DFT results

AgCl$_{2}$Na in No. 164, -0.75% equibiaxial strain in (0001) by DFT (PBEsol) => volume 20.9 Å³/atom
LiMgP in No. 62 by MACE-MPA-0 (machine-learned potential) => volume 16.1 Å³/atom
ordered WSe$_{1.5}$S$_{0.5}$ in No. 8, +1.5% equibiaxial strain in (100) by optB88-vdW => volume 21.1 Å³/atom
Au$_{2}$CdPr in No. 225, +1.5% equibiaxial strain in (001) by MACE-MPA-0 (machine-learned potential) (remark: not the ground state) => volume 23.5 Å³/atom
Mg$_{2}$O$_{3}$Zn in No. 164, +1% uniaxial deformation along [0001] by DFT (PBE) => volume 9.8 Å³/atom
AsHg$_{2}$I in No. 160 by SevenNet-0 (machine-learned potential) => volume 36.2 Å³/atom
Heusler MnRh$_{2}$Sn by rSCAN => volume 15.4 Å³/atom; vs measured: volume 15.27 Å³/atom (diffraction)
CoFeSi$_{4}$ in No. 166, -1.2% equibiaxial strain in (0001) by MACE-MPA-0 (machine-learned potential) => volume 12.8 Å³/atom